DFT results

1. C2 Si5 Sn7 (#160): optPBE-vdW volume 23.8 Å³ per atom
2. nickel germanide (#129), -1.5% biaxial strain in the (110) plane: rVV10 (remark: without LO-TO splitting) highest zone-center phonon 285 cm⁻¹
3. intermetallic HfPtPdAg (#119): HSE06 bulk modulus 182 GPa
4. Al1 As1 B3 P3 (#38): SevenNet-0 (machine-learned potential) bulk modulus 108 GPa
5. boron monosulfide (#42), on the lattice of BSe: SevenNet-0+D3(BJ) (machine-learned potential) (remark: doubtful: it relaxed to a cell whose proportions differ from the given one's by over 8%; without LO-TO splitting) highest zone-center phonon 721 cm⁻¹; vs expt.: unstrained BS (rhombohedral, gamma-GaS type, R-3m): highest zone-centre phonon 1047 cm⁻¹ (powder, 300 K, Raman spectroscopy)
6. hafnium zirconium rhodium arsenide (HfZrRh$_{2}$As$_{2}$) (#115): WC computed band gap 0.79 eV
7. Hf3 Se5 Te3 W1 (#156): HSE06 (remark: doubtful: it includes the strain energy of another functional's geometry) formation energy -0.97 eV per atom
8. N2 Na2 Si1 (#12), on the lattice of Na2CN2: r2SCAN+D3(BJ) computed band gap 1.66 eV
9. intermetallic Ag$_{2}$CuIn (#123): r2SCAN (remark: doubtful) Drude plasma energy (along c) 8.315 eV
10. AgSnGaF6 (P312), -3% biaxial strain in the (11-20) plane: LDA volume 14.2 Å³ per atom
11. zirconium aluminum carbide (Zr$_{2}$AlC) (#166), on the lattice of Zr2GaC: r2SCAN mean distance to the nearest neighbour 2.463 Å, mean distance from the Al site to its 12 nearest neighbours 3.148 Å
12. rock-salt lead selenide: HSE06 volume 29.4 Å³ per atom; vs expt.: volume 28.71 Å³/atom (diffraction)
13. strontium magnesium antimonide (SrMg$_{5}$Sb$_{4}$) (#164): r2SCAN elastic constant C13 21.77 GPa, elastic constant C33 80.12 GPa, elastic constant C44 18.08 GPa, Poisson's ratio (Hill average) 0.297, longitudinal speed of sound in a polycrystal 4.186 km/s, transverse speed of sound in a polycrystal 2.250 km/s
14. YP2 (P6/mmm): HSE06 computed band gap 0.00 eV
15. TiSe (P63/mmc): r2SCAN lowest optical phonon at the zone centre (negative if imaginary) 170.4 cm⁻¹
16. cesium nitrate (#59): r2SCAN volume 17.4 Å³ per atom; vs expt.: CsNO3 (P31): volume 17.70 Å³/atom (diffraction)
17. Br3 F1 H2 Sc2 (#156): PET-MAD-S 1.6+D3(BJ) (machine-learned potential) (remark: without LO-TO splitting) highest zone-center phonon 1195 cm⁻¹
18. SrPbSO6 (P312): r2SCAN formation energy -1.44 eV per atom
19. iron hafnium silicide (Fe$_{4}$HfSi$_{3}$) (#123), -1% biaxial strain in the (001) plane: HSE06 (remark: doubtful) computed smallest direct gap 0.650 eV
20. intermetallic VMn$_{2}$Cd (#65): r2SCAN (remark: doubtful) density of states within about 0.4 eV of the Fermi level 0.418 states/eV per atom, spin polarisation near the Fermi level 3.29 %, highest zone-centre vibration of the computed cell 255.0 cm⁻¹, largest spin moment on one atom 3.769 μB
21. intermetallic PtCuAgZn (#99): vdW-DF3-opt2 computed band gap 0.00 eV
22. beryllium thallium aluminum selenide (BeTlAlSe$_{4}$) (#82): HSE06 computed smallest direct gap 1.640 eV
23. copper aluminum bismuth oxide (Cu$_{2}$AlBiO$_{6}$) (#146): OFR2 magnetic moment 0.20 μB per atom
24. TiW3 (Immm): r2SCAN volume 15.8 Å³ per atom